Calculated properties

SiGe2 (space group P3m1) by DFT-r2SCAN => atomic volume 21.9 Å³/atom
trigonal AlGa$_{5}$As$_{6}$ (space group P3m1, #156), +1.6% [1$\bar{1}$00] uniaxial strain by PET-OMAD-S (machine-learned potential) => atomic volume 22.9 Å³/atom
monoclinic SnSiO$_{4}$ (space group P2, #3), -1% [010] uniaxial strain by PET-OMat-S (machine-learned potential) => atomic volume 14.7 Å³/atom
hexagonal HgCaAs (space group P6$_{3}$/mmc, #194) by DFT-PBE => atomic volume 24.4 Å³/atom
monoclinic SiGe (space group Cm, #8) by Tersoff (force field) => atomic volume 21.3 Å³/atom
spinel sodium wolframate, -1.5% [111] uniaxial strain by DFT-PBEsol => atomic volume 13.4 Å³/atom; vs expt.: unstrained Na2WO4 (Fd-3m): volume 13.59 Å³/atom (298 K, diffraction)
Co5Cu (space group P-3m1) by MEAM (force field) => atomic volume 11.2 Å³/atom
cubic yttrium(III) fluoride (space group Pm$\bar{3}$m, #221) by PET-OMat-S (machine-learned potential) => atomic volume 20.9 Å³/atom; vs expt.: YF3 (Pnma): volume 11.96 Å³/atom (diffraction)
hexagonal indium mononitride (space group P6$_{3}$/mmc, #194) by DFT-PBE => atomic volume 13.3 Å³/atom; vs expt.: InN (P63mc): volume 15.39 Å³/atom (diffraction)
ZnGeS₂ (space group #129), pressurized to 2 GPa by rev-vdW-DF2 => atomic volume 22.1 Å³/atom
monoclinic MoW$_{3}$GeSi$_{7}$ (space group Cm, #8), (001)-plane biaxial strain: -1.2% by DFT-PBEsol => atomic volume 13.3 Å³/atom
cubic Ta$_{3}$SiC$_{4}$ (space group P$\bar{4}$3m, #215) by DFT-r2SCAN => atomic volume 13.2 Å³/atom
SnGeO2 (space group P4/nmm) by DFT (LDA) => atomic volume 14.9 Å³/atom
tetragonal ZnCu (space group P4/mmm, #123) by DFT (LDA) => atomic volume 12.0 Å³/atom; vs expt.: ZnCu (Pm-3m): volume 12.77 Å³/atom (diffraction)
sylvite (muriate of potash), (001)-plane biaxial strain: -3.6% by MACE-MPA-0 (machine-learned potential) => atomic volume 31.0 Å³/atom; vs expt.: unstrained KCl (Fm-3m): volume 31.15 Å³/atom (diffraction)
rhombohedral NbTi$_{4}$N$_{5}$ (space group R$\bar{3}$m, #166), +3% [0001] uniaxial strain by DFT (LDA) => atomic volume 9.5 Å³/atom
tetragonal AlYN$_{2}$ (space group P4/mmm, #123) by rSCAN => atomic volume 12.0 Å³/atom
NdCo2Ge (space group Pnma) by DFT-PBE => atomic volume 16.8 Å³/atom
tetragonal ZrHfGe$_{2}$O$_{8}$ (space group I$\bar{4}$, #82), -0.5% [110] uniaxial strain by DFT-PBE => atomic volume 10.6 Å³/atom
trigonal TiZrHfN$_{3}$ (space group P3m1, #156) by PET-MAD-S 1.6 (machine-learned potential) => atomic volume 11.1 Å³/atom
wurtzite HgTe (space group P63mc) by DFT (LDA) => atomic volume 33.6 Å³/atom; vs expt.: HgTe (F-43m): volume 33.50 Å³/atom (diffraction)
tetragonal BaTiO3 (space group P4mm), at 2 GPa by PET-OMAD-S (machine-learned potential) => atomic volume 12.5 Å³/atom; vs expt.: BaTiO3 (P4mm) at ambient pressure: volume 12.86 Å³/atom (diffraction)
open-framework elemental silicon (Si24), (100)-plane biaxial strain: -3% by DFT-PBEsol => atomic volume 20.7 Å³/atom; vs expt.: unstrained Si (Fd-3m): volume 20.02 Å³/atom (298 K, diffraction)
Ba4CrMo2O12 (space group R-3m) by PBE+U => atomic volume 13.9 Å³/atom